| formula | symmetry | system | functional | computed electronic band gap [eV] | measured |
|---|---|---|---|---|---|
| ScGaN2 | P2/m, No. 10 | - | PBE0 | 3.20 | - |
| HfTiSiGeO8 | I-4m2, No. 119 | - | PBE+U | 2.80 | - |
| MgZnCl4 | C2/m, No. 12 | two-dimensional crystal, 2 layers | HSE06@PBE | 5.97 | - |
| TaTe4 (110) surface | P4/mcc, No. 124 | 18.8 Å film | PBEsol | 0.00 | bulk TaTe4 (P4/mcc): band gap = 0 eV (metallic, no gap) |
| hcp Pb (0001) surface | - | 8.8 Å film | PBEsol | 0.00 | bulk Pb (Fm-3m): band gap = 0 eV (a metal, no gap) |
| Al2PSb | Cm, No. 8 | - | PBE+D3(BJ) | 0.86 | - |
| ZrGa2-type TiAl2 (010) surface | - | 12.0 Å film | PBE | 0.00 | - |
| PdSeS (010) surface | P21/c, No. 14 | 11.5 Å film | HSE06 | 0.35 | bulk PdSeS (alloy, Pbca): band gap = 0.65 eV |